DFT results

Al<sub>2</sub>AsSb (space group P3m1, no. 156) / DFT-LDA / V/N 25.5 Å^3/atom
NbV<sub>2</sub>MoO<sub>6</sub> (space group R3, no. 146) / GGA-PBEsol (remark: doubtful) / V/N 10.3 Å^3/atom
sellaite (magnesium fluoride) / PBE+D4 / V/N 11.5 Å^3/atom; vs experiment: volume 10.87 Å³/atom (diffraction)
Na2CoNiO4 (space group P-3m1) / SevenNet-0 (machine-learned potential) / V/N 10.5 Å^3/atom
PtNi (space group R-3m, no. 166) / GGA-PBEsol / V/N 13.0 Å^3/atom
Mo (molybdenum), at 4 GPa / GGA-PBEsol / V/N 15.1 Å^3/atom; vs experiment: Mo (Im-3m) at ambient pressure: volume 15.58 Å³/atom (diffraction)
CuSn<sub>2</sub>SbCl<sub>8</sub> (space group P4mm, no. 99) / DFT-LDA / V/N 24.7 Å^3/atom
HfZrO4 (space group P-4m2) / PET-OMAD-S (machine-learned potential) / V/N 11.0 Å^3/atom
MgZnGe<sub>2</sub>O<sub>6</sub> (space group Cm, no. 8) / GGA-PBEsol / V/N 11.0 Å^3/atom
WMoTa<sub>2</sub>S<sub>8</sub> (space group P3m1, no. 156), at 3 GPa / PBE+D3(BJ) / V/N 17.2 Å^3/atom
InTe (indium monotelluride) (space group P6<sub>3</sub>/mmc, no. 194) / MACE-MPA-0+D3(BJ) (machine-learned potential) / V/N 35.3 Å^3/atom; vs experiment: InTe (Fm-3m): volume 29.22 Å³/atom (diffraction)
zinc-blende cadmium sulfide (space group F-43m, no. 216) / GGA-PBE / V/N 26.1 Å^3/atom; vs experiment: volume 24.81 Å³/atom (diffraction)